r2SCAN+rVV10 gives HP-SnPdLa a volume of 23.8 A^3/atom.
DFT (r2SCAN) gives RhO2 [P42/mnm] (no spin) a volume of 10.4 A^3/atom.
r2SCAN+U predicts that Bi17W3O34 [P1] has a volume of 16.2 A^3/atom.
r2SCAN+rVV10 predicts that strontium orthovanadate (Sr₃V₂O₈) [#166] has a volume of 13.8 A^3/atom. In the lab, it shows a volume of 14.10 Å³/atom (diffraction).
DFT (r2SCAN) gives OsCe₃ [#62] a volume of 28.3 A^3/atom.
DFT (r2SCAN) gives Sc3GeSe2 [Immm] a volume of 20.7 A^3/atom.
DFT (r2SCAN) gives antiperovskite SnCa₃O a volume of 22.4 A^3/atom. Experiment gives SnCa3O (Pm-3m) a volume of 22.59 Å³/atom (diffraction).
r2SCANh predicts that rubidium tetraperoxoniobate (Rb₃Nb(O₂)₄) [#121] has a volume of 16.7 A^3/atom.